DFT results

Formula & Symmetry & System & experiment & Theory & Remark & Top optical phonon [cm⁻¹] \\
\hline
CsRbLiInH6 & P3m1, no. 156 & +0.8% biaxial strain in the (0001) plane & - & r²SCAN & without LO-TO splitting & 1369 \\
TiGaSi & Cmcm, no. 63 & - & - & HSE & without LO-TO splitting & 401 \\
RuCoAl & Cmcm, no. 63 & - & - & GGA-PBEsol & without LO-TO splitting & 416 \\
SrPdSb & P-6m2, no. 187 & - & - & PET-OMAD-S (machine-learned potential) & without LO-TO splitting & 195 \\
antiperovskite Co4N & - & -2% uniaxial strain along [111] & - & r²SCAN & without LO-TO splitting & 671 \\
Zr4Mo4Al3Ga & Amm2, no. 38 & - & - & PET-OMat-S (machine-learned potential) & without LO-TO splitting & 358 \\
GeNb3C3Sn & Pmm2 & - & - & rVV10 & without LO-TO splitting & 628 \\
Sc2AlTl & Fm-3m & - & - & DFT-LDA & without LO-TO splitting & 246 \\
CaMoN2 & P6_3/mmc, no. 194 & - & - & PET-MAD-S 1.6+D3(BJ) (machine-learned potential) & without LO-TO splitting & 748 \\
CrB-type VB & - & +2.4% biaxial strain in the (100) plane, other dimensions held & - & GGA-PBEsol & without LO-TO splitting & 731 \\
Li3Cu & Fm-3m, no. 225 & - & - & GGA-PBEsol & without LO-TO splitting & 384 \\
ZrS2 & Pca2_1, no. 29 & - & ZrS2 (P-3m1): highest zone-centre phonon 335 cm⁻¹ (Raman at room temperature) & MACE-MPA-0 (machine-learned potential) & without LO-TO splitting & 325 \\
Sc4S3O3 & C2, no. 5 & - & - & GGA-PBEsol & without LO-TO splitting & 589 \\
beta-HgS & - & +3% biaxial strain in the (001) plane, other dimensions held & HgS (F-43m): highest zone-centre phonon 177 cm⁻¹ (film, optical spectra) & GGA-PBEsol & without LO-TO splitting & 147 \\
In2Ga5N4As3 & Cm, no. 8 & - & - & r²SCAN & without LO-TO splitting & 611 \\
Ag3As11 & Cm, no. 8 & - & - & GGA-PBEsol & without LO-TO splitting & 269 \\
CoAgSn4 & P4/mmm, no. 123 & on the lattice of CoCuSn4 & - & GGA-PBEsol & without LO-TO splitting & 203 \\
BI3 & P63/m & at 8 GPa & - & PET-OMat-S+D3(BJ) (machine-learned potential) & without LO-TO splitting & 718 \\
AgSbSn2 & P4/mmm & - & - & PET-MAD-S 1.6 (machine-learned potential) & doubtful: it relaxed to a cell whose proportions differ from the given one's by over 8%; without LO-TO splitting & 104 \\
BaCu2O2 & I4_1/amd, no. 141 & - & - & r²SCAN & without LO-TO splitting & 612 \\
TiNbGe & Pmmn & - & - & PET-OMAD-S (machine-learned potential) & without LO-TO splitting & 282 \\
PtCo2 & Cmcm, no. 63 & - & - & PET-OMat-S (machine-learned potential) & without LO-TO splitting & 240 \\
Al4Ga & I4/m, no. 87 & on the lattice of Al4Si & - & r²SCAN & without LO-TO splitting & 335 \\
fluorite-type AuIn2 & - & -1.6% uniaxial strain along [111] & - & HISS & without LO-TO splitting & 129 \\
ZrTiNi2Cu2In2 & P-4m2, no. 115 & - & - & GGA-PBEsol & without LO-TO splitting & 238 \\
MgTiPtIr & F-43m, no. 216 & - & - & HSE12s & without LO-TO splitting & 335 \\
CrMn2Ni & Fm-3m & - & - & r²SCAN & doubtful; without LO-TO splitting & 274 \\
Ga4Al3As7 & R3m & - & - & PET-OMAD-S (machine-learned potential) & without LO-TO splitting & 370 \\
Pd3Zn & I4/mmm & - & - & PET-OMAD-S (machine-learned potential) & without LO-TO splitting & 221 \\
ScGe & Cmcm, no. 63 & +1.6% biaxial strain in the (001) plane & - & DFT-LDA & without LO-TO splitting & 268 \\
Sn4Se3Te & R-3m & -0.75% biaxial strain in the (0001) plane & - & r²SCAN & without LO-TO splitting & 156 \\
A15 Ta3Au & Pm-3n, no. 223 & - & - & HSE & without LO-TO splitting & 253 \\